First-principles data

HSE06 hybrid DFT predicts that ZnH4O2BrCl (space group Cm) has a calculated Eg^dir of 4.771 eV.

evGW@r2SCAN gives Cd4Zn2Se3STe2 (space group C2) a calculated band gap of 1.71 eV.

HSE06 hybrid DFT predicts that Ag2Zn2AlGaSe6 (space group P1) has a calculated Eg^dir of 1.373 eV.

DD-r2SCANH gives BeMg3S2Se2 (space group R3m) a calculated band gap of 4.72 eV.

BLYP gives Al5PAs3Sb (space group Imm2) a volume per atom of 25.2 A^3/atom.

In experiments on CdZn3O4 (alloy, P63mc), the band gap is 2.46 eV (film, near-band-edge luminescence). PBEsol+U gives CdZn3O4 (space group R3m) a calculated band gap of 0.31 eV.

r2SCAN+D3(BJ)-ATM predicts that K3Na3SbAs2H3 (space group R3) has an electron band mass of 0.26 m0.

SCAN gives HfAuAl (space group P63/mmc) a density of electronic states g(E) within roughly 0.2 eV on either side of the Fermi level of 0.599 states/eV per atom.

HSE06 hybrid DFT gives BeHg3TeS3 (space group R3m) a calculated band gap of 1.21 eV.

rigid-ion Morse (force field) gives MnSiO3 (space group R-3) a modulus of rigidity (Hill average) of 56.59 GPa, a VRH Young's modulus of 152.1 GPa and a ν (Hill average) of 0.344.

DFT-LDA gives VMoNi10 (space group P-1) a density of electronic states g(E) within roughly 0.4 eV on either side of the Fermi level of 1.067 states/eV per atom.

PET-OMAD-S (machine-learned potential) gives TaRh2 (space group Cmmm) (+0.8% (001) biaxial strain) a minimum optical phonon frequency ω_min at the Γ point (imaginary modes negative) of 87.96 cm^-1.

GGA-PBEsol predicts that K2CaZrS4 (space group P2/m) has a compression modulus of 46 GPa.

HSE06 hybrid DFT predicts that Ga6AlAs7 (space group R3m) has a calculated band gap of 1.48 eV.

r2SCAN+rVV10 gives Cu5InTe (space group P4/mmm) (in the unit cell of Ni5InTe) a density of electronic states g(E) within roughly 0.2 eV on either side of the Fermi level of 0.254 states/eV per atom.

r2SCAN+D3(BJ) gives SiBiTe3 (space group R-3) a hole conductivity effective mass (directional harmonic mean) of 0.613 m0.

PET-OMat-S (machine-learned potential) gives BaSr2Mg (space group Fm-3m) a compression modulus of 14 GPa.

HSE06 hybrid DFT gives Mg5Se2Te3 (space group I-4m2) (+0.8% [001] uniaxial strain) a calculated Eg^dir of 3.016 eV.

vdW-DF3-opt2 gives Ba3CdSn2O8 (space group Pm) a volume per atom of 16.1 A^3/atom.

In experiments on CaZrO3 (Pnma), the Young's modulus is 180 GPa (ceramic). MACE-MPA-0 (machine-learned potential) predicts that CaZrO3 (space group R-3) has a modulus of rigidity (Hill average) of 51.34 GPa, a VRH Young's modulus of 134.1 GPa, an elastic tensor component C11 of 212.3 GPa, an elastic tensor component C12 of 103.4 GPa, an elastic tensor component C13 of 64.63 GPa and an elastic tensor component C33 of 165.9 GPa.

r2SCAN meta-GGA gives Al3N2Sb (space group P3m1) a volume per atom of 15.7 A^3/atom.

r2SCAN meta-GGA predicts that Sr2ZnO2Br2 (space group C2/m) has a minimum distance from O to its nearest neighbors of 1.791 Å and a d_max from O to its first coordination shell of 1.791 Å.

PBEsol+SOC predicts that Ca4SnGeP4 (space group Cm) (remark: doubtful: it includes the strain energy of another functional's geometry) has a formation energy of -0.82 eV per atom.

GGA-PBEsol gives PbSnSe2 (space group P4/mmm) (+1.6% (001) biaxial strain) a volume per atom of 28.2 A^3/atom.

Measurements on CuAlS2 (I-42d) find a volume of 18.38 Å³/atom (diffraction). HSE06 hybrid DFT gives CuAlS2 (space group P3m1) a volume per atom of 16.6 A^3/atom.

PET-OMat-S (machine-learned potential) predicts that Co3SiAl2 (space group P4/mmm) has a formation energy of -0.58 eV per atom.

HSE12 predicts that MgHgS2 (space group R3m) (in the unit cell of MgCdS2) has a calculated band gap of 2.05 eV.

HISS+SOC gives 2H-BaNiO3 (-1% [0001] uniaxial strain) a calculated Eg^dir of 4.024 eV, an energy difference ΔE with respect to the unstrained lattice of 1.246 meV atom⁻¹ and an applied uniaxial stress (σ > 0 for tension) of -3.100 GPa.

GGA-PBEsol gives Ga5N2As3 (space group I-4m2) a volume per atom of 17.4 A^3/atom.

GGA-PBEsol predicts that LuTiSi (space group P4/nmm) (in the unit cell of LuTiGe) has an electrical resistivity at 300 K of 49.9 μΩ-cm.

GGA-PBEsol predicts that Co2Cu5Ni (space group P2/m) has a compression modulus of 191 GPa.

r2SCAN meta-GGA predicts that Al3GaO6 (space group Pc) (+1% [010] uniaxial strain) has a d_max from O to its first coordination shell of 2.136 Å and an average lateral strain of -0.223 %.